Simulation summary

Within rev-vdW-DF2, a two-dimensional (2D) nanosheet of Sb₂Se₂Te (+4.5% biaxial strain in its plane) (remark: without LO-TO splitting) is found to have a highest-frequency Γ mode without LO–TO splitting of 173 1/cm. cubic TiS2 in Fd-3m (+1.5% biaxial strain in the (001) plane, other dimensions held) was studied in PBEsol, where its average nearest-neighbor distance equals 2.412 Å, its minimum first-shell coordination distance d_min of Ti equals 2.412 Å and its d_max from Ti to its first coordination shell equals 2.420 Å. MgLiP in P-62m was studied in PET-OMat-S (machine-learned potential), where its volume per atom equals 15.9 A^3/atom. Within rev-vdW-DF2, Sn₂Ge₂Se₃Te in #6 (+0.8% uniaxial strain along [010]) is found to have a volume per atom of 27.0 A^3/atom. Within vdW-DF-C09, NbTa₃N₄O₄ in #8 is found to have a formation energy of -2.23 eV atom⁻¹. Within MACE-MPA-0 (machine-learned potential), PbMg₃S₄ (lead magnesium sulfide) in #160 is found to have a formation energy of -1.13 eV atom⁻¹. Within PBEsol, MoReS₄ (molybdenum rhenium sulfide) in #8 (remark: doubtful: it includes the strain energy of another functional's geometry) is found to have a formation energy of -0.68 eV atom⁻¹. KScHf2O6 in Amm2 (at 10 GPa) was studied in AM05, where its hole eff. mass (directional harmonic avg.) equals 1.701 m₀. NaBiS₂ (sodium bismuth sulfide) in #70 was studied in PBEsol, where its a-axis length equals 7.945 Å, its unit-cell edge length b equals 7.948 Å, its lattice constant c equals 11.62 Å, its ρ equals 5.361 g/cm^3 and its average nearest-neighbor distance equals 2.802 Å. Within PBEsol, a two-dimensional (2D) nanosheet of ZrAsBr (+1% biaxial strain in its plane) (remark: doubtful) is found to have an IP of 6.16 eV. Within GFN1-xTB (tight binding), Co₂NiSi₆ (cobalt nickel silicide) in #65 is found to have an E − E(I4/mmm ordering) of -2.121 meV per atom. BaCaV2O6 in P-6m2 was studied in LDA, where its highest spin moment of any atom equals 0.225 μB. Within PBEsol, Sn₅SSe₂Te₂ in #44 (+1% biaxial strain in the (100) plane) is found to have a volume per atom of 28.0 A^3/atom. Within optB88-vdW, Hf₃Ti₅Si₈ (hafnium titanium silicide) in #25 (at 20 GPa) is found to have a density of electronic states g(E) within roughly 0.4 eV on either side of the Fermi level of 0.476 states/eV per atom. Within MACE-MPA-0 (machine-learned potential), Y₃TiO₆ (yttrium titanium oxide) in #8 is found to have a K0 of 127 GPa. Within PBE, Ga₃AlO₆ (gallium aluminum oxide) in #146 (+3% biaxial strain in the (0001) plane) is found to have an a-axis length of 5.151 Å, a lattice constant c of 13.26 Å, a ρ of 5.431 g/cm^3, an average nearest-neighbor distance of 1.962 Å, a minimum first-shell coordination distance d_min of Ga of 1.976 Å and a d_max from Ga to its first coordination shell of 2.154 Å. Within PBE, Na₂TaNbO₆ (sodium tantalum niobium oxide) in #146 (-0.75% biaxial strain in the (0001) plane) is found to have a (0001) out-of-plane strain of 0.432 %. Within r2SCAN+rVV10, SbZn3 in Pm-3m (on the lattice of TiZn3) is found to have a density of electronic states g(E) within roughly 0.2 eV on either side of the Fermi level of 0.283 states/eV per atom. As measured, CsCl (Pm-3m) has a band gap of 8.3 eV. Within PBE+D3(BJ), B2 CsCl is found to have a calculated bandgap of 5.25 eV. Within r2SCAN, SrPbTi2O6 in P4/mmm is found to have a volume per atom of 12.1 A^3/atom. InGa3Se2S2 in P3m1 (+3% uniaxial strain along [1-100]) was studied in MACE-MPA-0+D3(BJ) (machine-learned potential), where its energy relative to the unstrained structure equals 5.072 meV per atom and its uniaxial stress (tension positive) equals 2.187 GPa. antiperovskite AlSc₃C was studied in PBE (remark: doubtful), where its density of electronic states g(E) within roughly 0.2 eV on either side of the Fermi level equals 0.196 states/eV per atom. Within PBEsol, InCl₂ (indium chloride) in #52 (remark: without LO-TO splitting) is found to have a highest-frequency Γ mode without LO–TO splitting of 324 1/cm. Ru5Cu3 in Im-3m (at 4 GPa) was studied in PBEsol, where its density of electronic states g(E) within roughly 0.2 eV on either side of the Fermi level equals 1.480 states/eV per atom, its spin polarisation of the electronic states near the Fermi level equals 48.20 % and its highest spin moment of any atom equals 1.142 μB.